First-principles data

## Mn3O4 (I41/amd)
DFT (r2SCAN) results
E_f: -2.09 eV atom⁻¹
experiment: formation enthalpy = -1386.6 kJ/mol (298 K)

## AgCs2F4 (Cmce)
r²SCAN+D4 results
spin moment at the Ag site: 0.56 μ_B

## L12 Au3Pd
r²SCANh results
E_f: -0.10 eV atom⁻¹
experiment: Au3Pd (alloy, Fm-3m): formation enthalpy = -32 kJ/mol (298 K, direct reaction calorimetry)

## BPt2 (P6_3/mmc)
LAK results
atomic volume: 13.3 Å3/atom